When HfCoPdSi$_{2}$ (#67) is calculated with r2SCAN, the volume is 14 Å³ per atom.

We ran AM05 on TaSiC$_{2}$ (#160) and found that its volume is 12 Å³ per atom.

We ran PBEsol on TiPdSi$_{2}$ (#31) and found that its volume is 14 Å³ per atom.

When Co$_{2}$NiCu (#25) (-2.4% biaxial strain in the (001) plane) is calculated with MACE-MPA-0 (machine-learned potential), the volume is 11 Å³ per atom.

When YLuAl2O6 (I-42m) (pressurized to 5 GPa) is calculated with PBE+SOC, the volume is 10 Å³ per atom.

When KCrS$_{2}$ (#166) (spins alternating (10-11) planes) is calculated with PBE, the volume is 20 Å³ per atom. As measured, KCrS2 (R-3m) has a volume of 19.99 Å³/atom (diffraction).

We ran GFN1-xTB (tight binding) on TiSi3C4 (P3m1) and found that its volume is 11 Å³ per atom.

When PbCaTi$_{2}$O$_{6}$ (#123) is calculated with r2SCAN+rVV10, the volume is 12 Å³ per atom.

When Heusler Ni2MnSb (Fm-3m) is calculated with AM05, the volume is 13 Å³ per atom. In experiments on Ni2MnSb (Fm-3m), the volume is 13.50 Å³/atom (diffraction).

We ran PBEsol on wurtzite AlAs (#186) (-1.5% biaxial strain in the (0001) plane) and found that its volume is 22 Å³ per atom. Experimentally, unstrained AlAs (F-43m) has a volume of 22.67 Å³/atom (diffraction).

We ran r2SCAN on Sb$_{4}$GaAlAs$_{6}$ (#156) (remark: doubtful: it relaxed to a cell whose proportions differ from the given one's by over 8%) and found that its volume is 32 Å³ per atom.

We ran SevenNet-0 (machine-learned potential) on YSbTe$_{4}$ (#187) (at 3 GPa) and found that its volume is 32 Å³ per atom.